DFT results

Task: estimate the GGA-PBEsol result for La2ScZrP4 (P2/m, monoclinic).
Answer: calculated band gap 0.00 eV

Q: What does TPSS give for Hf2TaVC4 (Cmmm, orthorhombic)?
A: The density of states within about 0.2 eV of the Fermi level is 0.411 states/eV per atom.

Q: What does HSE06 hybrid DFT give for MgNiPdAl (I4/mmm, tetragonal)?
A: The volume is 14.0 Å³/atom.

Q: What does r2SCAN meta-GGA give for Cu4Si (I4/m)?
A: The lowest optical phonon at the zone centre (negative if imaginary) is 130.8 cm⁻¹.

Task: estimate the r2SCAN meta-GGA result for Sn7C (Amm2, orthorhombic).
Answer: calculated band gap 0.00 eV

Q: What does HISS+SOC give for LaScSe2 (P4/mmm, tetragonal) (at the lattice parameters of YScSe2)?
A: The calculated band gap is 0.00 eV.

Q: What does HSE06 hybrid DFT give for MgYIr2Ga2 (P-3m1, trigonal)?
A: The volume is 17.5 Å³/atom.

Q: What does rSCAN give for TiAl2 (P6/mmm)?
A: The volume is 15.9 Å³/atom.
Experimentally, TiAl2 (Cmmm) has a volume of 16.09 Å³/atom (diffraction).

Task: estimate the r2SCAN meta-GGA result for Ca2HfSnO6 (C2/m, monoclinic).
Answer: density 6.192 g/cm³, mean distance to the nearest neighbour 2.110 Å, lattice constant a 9.714 Å, lattice constant b 5.683 Å, lattice constant c 5.624 Å and β of the conventional cell 125.1 °

Q: What does r2SCAN meta-GGA give for In4AlN2As3 (R3m, rhombohedral) (remark: without LO-TO splitting)?
A: The highest zone-center phonon is 537 cm-1.

Task: estimate the DFT-LDA result for Tl2HgSiSe4 (I-42m, tetragonal).
Answer: lowest optical phonon at the zone centre (negative if imaginary) 22.96 cm⁻¹

Q: What does HISS give for SnZr3 (I4/mmm, tetragonal)?
A: The density of states within about 0.2 eV of the Fermi level is 0.619 states/eV per atom and the mean Fermi velocity is 4.401 10⁵ m/s.

Q: What does OFR2 give for KTlSe3 (Cmc21, orthorhombic)?
A: The volume is 28.6 Å³/atom.

Task: estimate the HSE06+D3(BJ) result for W3SnS6Se2 (P3m1, trigonal).
Answer: formation energy -0.66 eV/atom

Task: estimate the PET-OMat-S (machine-learned potential) result for Sc2CuRh3Si4 (C222, orthorhombic).
Answer: formation energy -0.87 eV/atom

Q: What does optPBE-vdW give for Ba4Ge3O10 (I4/mmm) (-1.5% uniaxial strain along [110])?
A: The energy relative to the unstrained cell is 2.390 meV/atom and the uniaxial stress, positive in tension is -3.546 GPa.